First-principles data

HSEsol run on gillespite I (BaFeSi4O10) finished: calculated Eg^dir = 4.21 eV
B3LYP run on antimony(III) fluoride in Ama2, no. 40 finished: calculated Eg^dir = 6.50 eV
HSE06 run on carlinite (thallous sulfide) finished: calculated Eg^dir = 1.69 eV; vs experiment: band gap 1.12 eV (anti-CdI2-type superstructure, optical absorption)
HSE06, corrected for spin-orbit coupling run on tetragonal thallium monoselenide finished: calculated Eg^dir = 1.06 eV; vs experiment: smallest direct gap 0.99 eV (in the basal plane, polarised optical measurement)
r²SCANh run on wurtz-stannite AgCd2GaS4, structure relaxed at the r²SCAN level finished: calculated Eg^dir = 2.21 eV; vs experiment: band gap 2.28 eV (single crystal, 297 K, optical absorption edge)
PBE0 run on Ca4GdO(BO3)3 in Cm finished: calculated Eg^dir = 6.87 eV
r²SCAN0 run on cesium silver bismuth chloride double perovskite in Fm-3m, no. 225 finished: calculated Eg^dir = 4.88 eV
BLYP run on Nb3Se5Cl7 in P2_1/m, no. 11 (remark: it relaxed far from the starting structure) finished: calculated Eg^dir = 1.23 eV; vs experiment: band gap 1.49 eV (monoclinic, 300 K)
HSE06 with spin-orbit coupling run on Na2Ta4O11 in R-3c, no. 167, structure relaxed at the r²SCAN level finished: calculated Eg^dir = 5.13 eV; vs experiment: smallest direct gap 4.5 eV (powder, UV-vis diffuse reflectance)
HSE06 run on bismuth zinc oxyborate in Pba2, no. 32, structure relaxed at the r²SCAN level finished: calculated Eg^dir = 3.95 eV
GLLB-SC run on calcium zinc oxysulfide in P6_3mc, no. 186, structure relaxed at the r²SCAN level finished: calculated Eg^dir = 4.80 eV; vs experiment: band gap 3.7 eV (experimental value quoted from Sambrook et al. 2007)
CAM-B3LYP run on fangite (Tl3AsS4), geometry: r2SCAN-rVV10 finished: calculated Eg^dir = 4.84 eV; vs experiment: band gap 1.8 eV